Calculated properties

Sb2 Se1 Te2, two-dimensional structure
functional: GGA-PBE
EA: 4.4 eV

Ga1 In2 N5 Sc2 [Cm]
functional: r2SCAN meta-GGA
mean atomic volume: 12 Å³/atom

TiSi2O6 [C2]
functional: GGA-PBE
mean atomic volume: 15 Å³/atom

Al1 As2 B4 N3 [Cm]
functional: GFN1-xTB (tight binding)
remark: doubtful: it relaxed to a cell whose proportions differ from the given one's by over 8%
mean atomic volume: 12 Å³/atom

LiNiGa2 [Fm-3m]
functional: GGA-PBEsol
mean atomic volume: 13 Å³/atom

Au2 S4 Sn1 Zn1 [I-4]
functional: GGA-PBEsol
mean atomic volume: 22 Å³/atom

Ta2Cr2CN3 [C2/m]
functional: MACE-MPA-0 (machine-learned potential)
K<sub>0</sub>: 195 GPa

Al1 Co1 La2 O6 [P4/mmm]
functional: GGA-PBEsol
density of states within about 0.2 eV of the Fermi energy: 0.373 states/eV per atom
spin polarization around the Fermi energy: -73.53 %

SRO (SrRuO<sub>3</sub>) [I4/mcm], uniaxially strained by +2.4% along [100]
functional: MACE-MPA-0 (machine-learned potential)
strain-induced change in total energy: 2.874 meV/atom
σ<sub>uniaxial</sub> (tensile > 0): 3.082 GPa

As3 Ga4 Sb1 [P-43m]
functional: GFN1-xTB (tight binding)
Hill shear modulus: 27.20 GPa
VRH-averaged elastic modulus E: 70.30 GPa
C<sub>11</sub>: 81.37 GPa
C<sub>12</sub>: 43.88 GPa
C<sub>44</sub>: 34.91 GPa
ν<sub>H</sub>: 0.292

Al1 O3 Ti1 [P3m1], at 4.5 GPa
functional: r2SCAN meta-GGA
lattice parameter a: 3.006 angstrom
lattice constant c: 6.552 angstrom
mass per unit volume: 3.979 g/cm^3
avg. NN distance r<sub>NN</sub>: 1.847 angstrom
average Ti-site bond length (6 nearest neighbors): 2.054 angstrom

TiSi2C3 [P3m1]
functional: DFT-LDA
computed lowest direct band-gap energy E<sub>dir</sub>: 1.129 eV

tetragonal lanthanum dicarbide [I4/mmm]
functional: GGA-PBEsol
mean atomic volume: 16 Å³/atom
expt.: volume 16.95 Å³/atom (diffraction)

Y2TaNbO8 [C2]
functional: mBJ
electron effective mass: 3.27 m0

MoSe2, sheet, -2.4% uniaxial strain in its plane, at right angles to a shortest lattice vector
functional: DFT-LDA
strain-induced change in total energy: 6.748 meV/atom
uniaxial stress (tension positive): -2.996 N/m

B2 NbRu
functional: rSCAN
ΔE<sub>f</sub>: -0.2 eV per atom